First-principles data

In experiments on NdPt2 (Fd-3m), the volume is 18.98 Å³/atom (diffraction).
Q: What does r2SCAN+D3 give for cubic Laves phase NdPt$_{2}$?
A: The volume is 19.2 Å³/atom.

Q: What does r2SCAN+D3 give for LiV3O8 (P21/m) (remark: the highest of several in any direction)?
A: The ω$_{LO}$(q → 0) is 1069 cm⁻¹.

Experiment gives BeO (P63mc) a band gap of 10.6 eV (wurtzite).
Q: What does B3LYP give for wurtzite BeO (P63mc) (on the r2SCAN structure)?
A: The calculated band-gap energy is 10.17 eV.

As measured, Dy2S3 (Pnma) has a band gap of 1.77 eV (orthorhombic).
Q: What does B3LYP give for α-dysprosium sesquisulfide (remark: 4f levels left out)?
A: The calculated band-gap energy is 1.98 eV.

Experimentally, LiCl (Fm-3m) has a band gap of 9.4 eV (rock salt, mostly low-temperature values).
Q: What does optB88-vdW give for rock-salt LiCl (Fm-3m)?
A: The calculated band-gap energy is 6.47 eV.

In the lab, Ag8SnSe6 (Pmn21) shows a = 11.07 Å (β', 298 K, on the paper's own axes).
Task: estimate the DFT-PBE result for low-temperature argyrodite Ag$_{8}$SnSe$_{6}$ (remark: it relaxed far from the starting structure).
Answer: lattice parameter a 8.092 angstrom, b-axis length 7.935 angstrom and c-axis length 11.235 angstrom

Experimentally, Bi2O3 (P21/c) has a formation enthalpy of -573.9 kJ/mol.
Q: What does rev-vdW-DF2 give for α-bismuth sesquioxide (P2$_{1}$/c)?
A: The E$_{form}$ is -1.32 eV/atom.

In experiments on LuNi2B2C (I4/mmm), the C11 is 293.9 GPa (77 K, ultrasonic phase method) and the C12 is 163.4 GPa (77 K, ultrasonic phase method).
Task: estimate the MS2 result for tetragonal lutetium nickel borocarbide (I4/mmm).
Answer: G$_{iso}$ 85.1 GPa, isotropic Young's modulus 224 GPa, isotropic Poisson ratio ν 0.318, second-order elastic constant C$_{11}$ 298 GPa, second-order elastic constant C$_{12}$ 182 GPa and second-order elastic constant C$_{13}$ 132 GPa

Measurements on Cs2MgGe3Se8 (P212121) find a band gap of 2.04 eV (orthorhombic).
Task: estimate the G0W0@r2SCAN, plus r2SCAN's shift by spin-orbit coupling result for Cs2MgGe3Se8 (P212121) (on the r2SCAN+rVV10 structure).
Answer: calculated lowest direct bandgap 3.06 eV

Task: estimate the optB86b-vdW result for honeycomb sodium iridate.
Answer: E$_{form}$ -1.34 eV/atom

Q: What does revPBE give for Cu4O3 (I41/amd) (remark: in its own antiferromagnetic order)?
A: The net magnetic moment μ is 0.00 Bohr magnetons per atom.

Experimentally, Ca(In0.5Nb0.5)O3 (alloy, perovskite) has a static permittivity of 30 (ceramic, microwave frequency).
Q: What does revPBE give for double perovskite Ca$_{2}$InNbO$_{6}$?
A: The static dielectric constant ε$_{0}$ is 37.5.